{"compound": "ZrMo2Se2Te4", "space_group": "P3m1", "method": "SCAN", "remark": "doubtful: it includes the strain energy of another functional's geometry", "formation energy from the elements [eV per atom]": -0.62}
{"compound": "2H-VTe2", "space_group": "P6_3/mmc", "measured": "VTe2 (C2/m): volume 24.47 Å³/atom (diffraction)", "method": "rVV10", "average volume per atom [Å^3/atom]": 26.8}
{"compound": "zeta-Ti4N3", "method": "GFN1-xTB (tight binding)", "average volume per atom [Å^3/atom]": 10.4}
{"compound": "Cu3AuSn6", "space_group": "R-3m", "system": "-3% uniaxial strain along [0001], other dimensions held", "method": "PBEsol", "electronic density of states near the Fermi level (within about 0.2 eV) [states/eV per atom]": 0.389, "E_strain [meV/atom]": 7.804, "uniaxial stress (+ tensile, − compressive) [GPa]": -4.118}
{"compound": "GeC", "space_group": "P6_3/mmc", "system": "-3.6% strain applied along the [0001] axis", "method": "HSEsol", "calculated direct band gap [eV]": 0.891}
{"compound": "N-Nb2O5", "space_group": "C2/m", "system": "+1.5% (100) biaxial strain", "method": "PBEsol", "E_strain [meV/atom]": 4.949, "mean in-plane stress σ∥ (positive = tensile) [GPa]": 3.768}
{"compound": "NiPt2PdSi4", "space_group": "Pm", "method": "r²SCAN", "electronic density of states near the Fermi level (within about 0.2 eV) [states/eV per atom]": 0.276}
{"compound": "YCr2AlO6", "space_group": "R3", "system": "R3 order with 50% unlike pairs", "method": "HSE06", "remark": "not the ground state", "mass density [g/cm^3]": 5.128, "mean nearest-neighbour (NN) spacing [angstrom]": 1.945, "cell parameter a [angstrom]": 5.133, "c-axis length [angstrom]": 26.89}
{"compound": "Hf2Co3NiSi4", "space_group": "C222", "method": "SevenNet-l3i5 (machine-learned potential)", "shear modulus (VRH average) [GPa]": 57.68, "Hill-averaged Young's modulus [GPa]": 157.5, "Poisson's ratio (Hill)": 0.366, "longitudinal sound velocity vl (polycrystalline) [km/s]": 5.594, "speed of sound (shear waves, polycrystal) [km/s]": 2.575, "Debye temperature from elastic wave velocities [K]": 363.2}
{"compound": "Ba3Zn2Pb2Ge2", "space_group": "Cm", "method": "MACE-MPA-0 (machine-learned potential)", "remark": "without LO-TO splitting", "maximum zone-center phonon frequency (no LO-TO splitting) [cm⁻¹]": 184}
{"compound": "RhAl3", "space_group": "P63/mmc", "method": "OFR2", "formation energy from the elements [eV per atom]": -0.65}
{"compound": "Sr2ZnH6", "space_group": "P-3m1", "method": "SevenNet-0 (machine-learned potential)", "average volume per atom [Å^3/atom]": 11.7}
{"compound": "AgSb2PSe2", "space_group": "I-4m2", "system": "using the AgIn2PSe2 cell parameters", "method": "sX-LDA", "calculated Eg [eV]": 0.00}
{"compound": "CaNi2Pd2Ga6", "space_group": "Amm2", "method": "r²SCAN", "electronic density of states near the Fermi level (within about 0.4 eV) [states/eV per atom]": 0.358}
{"compound": "MgLu3Rh3Zn2", "space_group": "Amm2", "method": "r²SCAN", "formation energy from the elements [eV per atom]": -0.73}
{"compound": "RbKNaSb", "space_group": "P6_3mc", "method": "r²SCAN", "longitudinal sound velocity vl (polycrystalline) [km/s]": 3.082, "speed of sound (shear waves, polycrystal) [km/s]": 1.807, "Debye temperature from elastic wave velocities [K]": 175.0}
{"compound": "Cs2CaZn2S4", "space_group": "C2/m", "system": "+2% uniaxial strain along [010], other dimensions held", "method": "HSE06", "mean nearest-neighbour (NN) spacing [angstrom]": 2.659, "shortest center-to-vertex distance in the Zn coordination polyhedron [angstrom]": 2.287, "maximum distance from Zn to its first-shell neighbors [angstrom]": 2.458}
{"compound": "AgRu2Al3In", "space_group": "Amm2", "method": "PET-OMAD-S (machine-learned potential)", "lowest ω_opt(Γ) (< 0 if imaginary) [cm⁻¹]": 33.46}
{"compound": "MnNi5Ag6", "space_group": "Immm", "method": "PBEsol", "remark": "without LO-TO splitting", "maximum zone-center phonon frequency (no LO-TO splitting) [cm⁻¹]": 240}
{"compound": "Ni3AgSn2Sb", "space_group": "Cm", "system": "-1.5% biaxial strain in the (100) plane", "method": "r²SCAN", "maximum distance from Ni to its first-shell neighbors [angstrom]": 2.842, "lattice strain perpendicular to the (100) planes [%]": 1.970}
{"compound": "Zr4Ti4CuAg3", "space_group": "Cm", "system": "-1.5% biaxial strain in the (010) plane", "method": "r²SCAN", "average volume per atom [Å^3/atom]": 18.5}
{"compound": "ScPbIO6", "space_group": "P312", "method": "r²SCAN", "remark": "doubtful: two programs disagree under PBEsol", "mean nearest-neighbour (NN) spacing [angstrom]": 1.986}
{"compound": "Cd2Be5S7", "space_group": "R3m", "method": "HSE06", "calculated direct band gap [eV]": 2.611}
{"compound": "AlB4P5", "space_group": "R3m", "method": "MS-B86bl", "remark": "doubtful: it includes the strain energy of another functional's geometry", "formation energy from the elements [eV per atom]": -0.33}